HSE06@PBE run on Ruddlesden-Popper strontium orthostannate (I4/mmm), +1.6% biaxial strain in the (110) plane finished: computed E_gap = 4.28 eV; vs expt.: unstrained Sr2SnO4 (Cmce): optical gap 4.6 eV (roughly, at an unstated temperature, by optical absorption)
HSE06@PBE run on PbCdSSe (P3m1), +1% uniaxial strain along [11-20] finished: computed E_gap = 1.05 eV
r2SCAN+D3(BJ) run on InGaAlAs3 (Pmm2) finished: computed E_gap = 0.98 eV
GW (G0W0 from PBE) run on InGaP2 (P3m1), +1.5% biaxial strain in the (0001) plane finished: computed E_gap = 1.07 eV; vs expt.: unstrained InGaP2 (alloy, F-43m): band gap 1.9 eV (295 K)
LDA run on TaNbW2C2N2 (Pmm2) finished: computed E_gap = 0.00 eV
r2SCAN+rVV10 run on 10H-ZnS (P63mc) finished: computed E_gap = 2.76 eV; vs expt.: ZnS (sphalerite, F-43m): band gap 3.7 eV (0 K)
PBE0@PBE run on Ge2SeTe, sheet, -2% uniaxial strain in its plane, at right angles to a shortest lattice vector finished: computed E_gap = 1.55 eV
PBEsol run on In3Al2P5 (I-4m2), +2% biaxial strain in the (001) plane finished: computed E_gap = 1.16 eV; vs expt.: In3Al2P5 (alloy, P63mc): band gap 2.23 eV (nanostructure, 300 K, photoluminescence)
PBEsol run on Ti2TaWAl8 (Imm2), +1.5% uniaxial strain along [100], other dimensions held finished: computed E_gap = 0.00 eV
HSEsol run on PbSiSb2 (R3m), at 2 GPa finished: computed E_gap = 0.00 eV
PW91 run on ZnWF6 (R-3) finished: computed E_gap = 0.00 eV
PBE run on lanthanum scandate (Pmm2) finished: computed E_gap = 1.79 eV; vs expt.: LaScO3 (Pnma): band gap 6.0 eV (onset of optical conductivity)